First-principles data

When Cr5S3Cl4 [Cm] is calculated with r2SCAN+rVV10, the ΔEf is -1.1 eV per atom. We ran r2SCAN on Rb3Ag3F13 (rubidium silver fluoride) [P1] and found that its ΔEf is -1.8 eV per atom. When K2PtTe (potassium platinum telluride) [Cmcm] is calculated with r2SCAN+rVV10, the ΔEf is -0.7 eV per atom. When silver telluride [P212121] (no spin) is calculated with r2SCAN+rVV10, the ΔEf is -0.1 eV per atom. Experiment gives Ag2Te (P21/c) a formation enthalpy of -37.3 kJ/mol. We ran r2SCAN+rVV10 on KCuHfSe3 (potassium copper hafnium selenide) [P21/m] and found that its ΔEf is -1.3 eV per atom. We ran r2SCAN on Re2AsO6 [C2/c] and found that its ΔEf is -1.5 eV per atom. When calcium metatantalate [P42/mnm] is calculated with PBE, the ΔEf is -3.0 eV per atom. We ran r2SCAN on GdHfTeI5 [P1] and found that its ΔEf is -1.3 eV per atom. When K2NiF4-type K2FeF4 is calculated with r2SCAN+rVV10, the ΔEf is -2.8 eV per atom. We ran r2SCAN on GdCrB4 (gadolinium chromium boride) [Cmmm] and found that its ΔEf is -0.6 eV per atom. We ran r2SCAN+rVV10 on ThI2Cl2 [I41md] and found that its ΔEf is -1.9 eV per atom. When spinel CuTi2S4 [Fd-3m] is calculated with LDA, the ΔEf is -1.3 eV per atom. We ran PBE on MnAlSi (manganese aluminum silicide) [P4mm] and found that its ΔEf is -0.4 eV per atom. When BiReO4 (bismuth rhenium oxide) [Cmcm] is calculated with PBE, the ΔEf is -1.5 eV per atom. When KLuHgF6 (potassium lutetium mercury fluoride) [P-6] is calculated with r2SCAN, the ΔEf is -3.2 eV per atom. We ran PBE on EuNi2Ru2B4 (europium nickel ruthenium boride) [P-4] and found that its ΔEf is -0.4 eV per atom.